Calculated properties

r2SCAN predicts that V2Cu in Fmmm (+1.6% biaxial strain in the (001) plane) has a calculated energy gap of 0.00 eV.

r2SCAN+rVV10 gives W₂Mo₈AlNi in P-1, #2 a density of electronic states g(E) within roughly 0.4 eV on either side of the Fermi level of 0.784 states/eV per atom.

LDA predicts that Cu₂HgHfS₃Se in Cm, #8 (remark: doubtful: it includes the strain energy of another functional's geometry) has an enthalpy of formation of -0.65 eV atom⁻¹.

SevenNet-l3i5 (machine-learned potential) gives BaMoWO₆ in P312, #149 a mean atomic volume of 16.2 Å3/atom.

mBEEF gives SrMgCoGa₂ in P4/mmm, #123 (moments aligned ferromagnetically) a net magnetic moment μ of 0.21 μB per atom.

LDA predicts that Mg₅MnS₆ in C2/m, #12 has a maximum local spin moment of 4.216 μ_B.

EAM (force field) predicts that PdCu₄Ni₂ in P-1, #2 has a bulk modulus B of 124 GPa.

Experiment gives Ag3AsS4 (Pmn21) at ambient pressure a volume of 22.33 Å³/atom (diffraction). HSE06 gives silver tetrathioarsenate (Ag₃AsS₄) in Pmn2₁, #31 (under 1 GPa) a mean atomic volume of 22.5 Å3/atom.

PBEsol gives V₅RhIn₂ in P-4m2, #115 an enthalpy of formation of -0.03 eV atom⁻¹.

PBEsol predicts that B₄P₃Bi in Amm2, #38 has a density of electronic states g(E) within roughly 0.2 eV on either side of the Fermi level of 0.030 states/eV per atom, a G_VRH of 113.5 GPa, an aggregate Young's modulus Y (VRH) of 267.5 GPa, a Voigt-Reuss-Hill Poisson ratio ν_VRH of 0.179, an aggregate compressional wave velocity V_P of 7.386 km/s and an aggregate shear-wave velocity V_S of 4.620 km/s.

vdW-DF3-opt1 gives TiSnPtTe₆ in Cm, #8 a density of electronic states g(E) within roughly 0.2 eV on either side of the Fermi level of 0.386 states/eV per atom.

PET-OMAD-S+D3(BJ) (machine-learned potential) gives Ga₇As₅Sb₂ in R3m, #160 a G_VRH of 33.94 GPa, an aggregate Young's modulus Y (VRH) of 86.46 GPa, a C11 of 114.2 GPa, a C12 of 40.12 GPa, a C13 of 34.04 GPa and a C33 of 128.4 GPa.